* Ti<sub>2</sub>V<sub>2</sub>Si<sub>3</sub>Ge [Pmm2], -3% uniaxial strain along [001]: PET-MAD-S 1.6 (machine-learned potential) volume 14.1 A^3/atom
* Cd<sub>2</sub>Si<sub>2</sub>P<sub>3</sub>I<sub>3</sub> [Cm]: rev-vdW-DF2 minimum first-shell coordination distance d<sub>min</sub> of Si 2.358 Å, maximum first-shell bond length around silicon 2.679 Å
* Li3CuNi4O8 [C2/m]: PBE+U calculated E<sub>g</sub> sampled on the k-grid (possibly larger than the full-zone gap, set to 0 when less than 0.1 eV) 0.00 eV
* LiScS<sub>2</sub> [P3m1], +0.5% biaxial strain in the (0001) plane: PBE+D3(BJ) length of lattice vector a 3.947 Å, cell parameter along the c axis 18.18 Å, theoretical density 2.357 g/cm3, average nearest-neighbor distance ⟨d<sub>NN</sub>⟩ 2.395 Å, minimum first-shell coordination distance d<sub>min</sub> of S 2.307 Å, maximum first-shell bond length around sulfur 2.787 Å
* HfZr3N4 [C2/m]: SevenNet-0 (machine-learned potential) frequency of the lowest Γ-point optical mode (negative values denote imaginary frequencies) 105.3 1/cm
* α-quartz silica: PET-MAD-S 1.6 (machine-learned potential) volume 12.6 A^3/atom; vs experiment: volume = 12.58 Å³/atom (diffraction)
* ordered Sn<sub>0.75</sub>Si<sub>1.25</sub>C [P3m1]: LAK (remark: doubtful: it includes the strain energy of another functional's geometry) formation energy from the elements 0.66 eV/atom
* dhcp Al [P63/mmc], +3% biaxial strain in the (0001) plane: GGA-PBE length of lattice vector a 2.939 Å, cell parameter along the c axis 9.108 Å, theoretical density 2.630 g/cm3, average nearest-neighbor distance ⟨d<sub>NN</sub>⟩ 2.840 Å, minimum first-shell coordination distance d<sub>min</sub> of Al 2.840 Å, maximum first-shell bond length around aluminum 2.939 Å; vs experiment: unstrained Al (phase not stated): density = 2.7 g/cm³ (293 K, cubic)
* Pb2ZrSiO6 [Amm2]: r²SCAN m<sub>e</sub>* 0.32 mₑ
* L12 Pd<sub>3</sub>Fe: r²SCAN net magnetization 1.12 μ_B/atom; vs experiment: saturation moment per atom = 1 μB (Cu3Au type, approximate value)
* AlBN2 [P3m1], -3.6% biaxial strain in the (0001) plane, other dimensions held: PW91 orientationally averaged electronic relative permittivity ε<sub>r</sub>,∞ 4.865
* In<sub>4</sub>P<sub>2</sub>AsSb [R3m]: GGA-PBE theoretical density 5.033 g/cm3, average nearest-neighbor distance ⟨d<sub>NN</sub>⟩ 2.633 Å, length of lattice vector a 4.369 Å, cell parameter along the c axis 42.99 Å, average nearest-neighbor distance at the 4-coordinate In site 2.682 Å